[WC] Cl4GePb (R-3m): calculated smallest direct gap = 3.055 eV
[GW (G0W0@PBE)] GeO4Si (Cmmm), +1% axial strain in the [100] direction: calculated smallest direct gap = 5.469 eV
[PBE] Cd4Mg2Se3Te3 (P3m1), keeping the Mg2Zn4Se3Te3 lattice: calculated smallest direct gap = 0.649 eV
[PBE] Ge4Si3 (R3m), -3.6% isotropic strain within the (0001) plane (remark: doubtful: the gap is so narrow that the bands may be crossed or inverted): calculated smallest direct gap = 0.828 eV
[HSE06@PBE] perovskite GeMgO3 (Pnma): calculated smallest direct gap = 4.686 eV; vs experiment: GeMgO3 (Pbca): optical gap = 5.68 eV (polycrystal, 295 K, diffuse reflectance)
[GLLB-SC] CdO2Sn (P4mm): calculated smallest direct gap = 1.737 eV
[PBEsol] LiScO2 (P41212): calculated smallest direct gap = 4.262 eV
[mBJ] CdGeHfO6Zn (R3), under biaxial strain of +2.25% in the (0001) plane, other dimensions fixed: calculated smallest direct gap = 3.970 eV
[LDA (VWN)] Cd2HgS3 (I-4m2), +2% biaxial strain in the (001) plane: calculated smallest direct gap = 0.164 eV
[PBE0@PBE] Ca3H2I4 (I4/mmm), external pressure of 3 GPa: calculated smallest direct gap = 4.516 eV
[HSE06@PBE] LaN2OTa (Fmmm), +2% axial strain in the [010] direction: calculated smallest direct gap = 1.842 eV; vs experiment: unstrained LaN2OTa (alloy, Imma): band gap = 2.0 eV (optical measurement)
[PBE] Al3As5In2 (I-4m2): calculated smallest direct gap = 1.098 eV